PBEsol predicts that Ba2 Cu1 Te3 [P-6, #174] has a ΔH_f of -0.76 eV per atom.
PET-OMAD-S (machine-learned potential) predicts that Nb4W2C3 [C2/m] has a ΔH_f of -0.39 eV per atom.
LDA predicts that Co1 Fe2 Pt1 [Amm2, #38] (remark: doubtful: it includes the strain energy of another functional's geometry) has a ΔH_f of 0.03 eV per atom.
PET-MAD-S 1.6 (machine-learned potential) gives CdZnS2 [R3m] a ΔH_f of -0.89 eV per atom.
PBE predicts that Cd1 O4 Sn1 Zn2 [Pm, #6] has a ΔH_f of -1.18 eV per atom.
PET-OMAD-S (machine-learned potential) gives Mg3La3TlGa2 [P-6] a ΔH_f of -0.45 eV per atom.
LDA gives B5P3AsSb [R3m] (remark: doubtful: it includes the strain energy of another functional's geometry) a ΔH_f of -0.09 eV per atom.
PBEsol predicts that As1 B2 Sb1 [R3m, #160] has a ΔH_f of 0.24 eV per atom.
BLYP gives potassium niobate [Pm-3m, #221] (remark: doubtful: it includes the strain energy of another functional's geometry) a ΔH_f of -2.54 eV per atom. As measured, KNbO3 (orthorhombic perovskite, Amm2) has a formation enthalpy of -1336 kJ/mol (powder, 298 K, oxide melt solution calorimetry with thermochemical cycle).
LDA predicts that Mo2 Se1 Te3 [P2_1/m, #11] (remark: doubtful: it includes the strain energy of another functional's geometry) has a ΔH_f of -0.37 eV per atom.
LDA predicts that Co1 Cu1 Ti2 [P2_1/m, #11] has a ΔH_f of -0.19 eV per atom.
LDA predicts that Al4B4N7As [Pmm2] (remark: doubtful: it includes the strain energy of another functional's geometry) has a ΔH_f of -0.78 eV per atom.
r2SCAN gives Ta3AlC2 MAX phase a ΔH_f of -0.67 eV per atom.
PBEsol predicts that Ag5 V4 [I4/mmm, #139] has a ΔH_f of 0.21 eV per atom.
revTPSS predicts that Ge1 Sb2 Se4 Sn1 Te1 [Cm, #8] (remark: doubtful: it includes the strain energy of another functional's geometry) has a ΔH_f of -0.24 eV per atom.
SevenNet-l3i5 (machine-learned potential) gives Al8 Co3 Ir5 [Pmmm, #47] a ΔH_f of -0.85 eV per atom.
PET-OMat-S (machine-learned potential) predicts that Co2 Ge1 Si1 [P2_1/m, #11] has a ΔH_f of -0.35 eV per atom.
PET-OMAD-S (machine-learned potential) gives Ag1 Pb2 [P6/mmm, #191] a ΔH_f of 0.28 eV per atom.
LDA predicts that Cu1 Li1 Na2 Te2 [P-6m2, #187] (remark: doubtful: it includes the strain energy of another functional's geometry) has a ΔH_f of -0.67 eV per atom.
PBEsol gives Fe4 Ge1 Si3 [R3, #146] a ΔH_f of -0.49 eV per atom.
LDA gives Al3 As8 Ga5 [P3m1, #156] (ordered, space group P3m1, 38% unlike pairs) (remark: doubtful: it includes the strain energy of another functional's geometry) a ΔH_f of -0.34 eV per atom.
PBEsol predicts that Mo1 S8 Sn3 [P-6m2, #187] (remark: doubtful: it includes the strain energy of another functional's geometry) has a ΔH_f of -0.30 eV per atom.
rev-vdW-DF2 gives zinc tin nitride [Pca2_1, #29] (remark: doubtful: it includes the strain energy of another functional's geometry) a ΔH_f of 0.07 eV per atom.
LAK predicts that MgZn2O3 [P63mc] (remark: doubtful: it includes the strain energy of another functional's geometry) has a ΔH_f of -2.18 eV per atom.
optB88-vdW predicts that Hf3ZrNb2N6 [P3m1] (remark: doubtful: it includes the strain energy of another functional's geometry) has a ΔH_f of -1.82 eV per atom.
PBE gives high-temperature tetragonal La2NiO4 (remark: doubtful: it includes the strain energy of another functional's geometry) a ΔH_f of -2.65 eV per atom.
PBE+D3(BJ) gives Ca2 Hg3 Si1 [R-3m, #166] a ΔH_f of -0.29 eV per atom.
r2SCAN gives TaHfC [P3m1] a ΔH_f of -0.73 eV per atom.
PBE predicts that magnesium antimonate [P-42_1m, #113] has a ΔH_f of -1.64 eV per atom. Experimentally, MgSb2O6 (P42/mnm) has a formation enthalpy of -1733 kJ/mol (at 298 K, from the Gibbs energy and entropy).
SevenNet-l3i5 (machine-learned potential) gives HZO [Pmn2_1, #31] a ΔH_f of -3.41 eV per atom.
PBE gives Mo1 Ru2 Ti1 [P4/mmm, #123] a ΔH_f of -0.26 eV per atom.
rev-vdW-DF2 gives PbCdSe2 [P3m1] a ΔH_f of -0.46 eV per atom.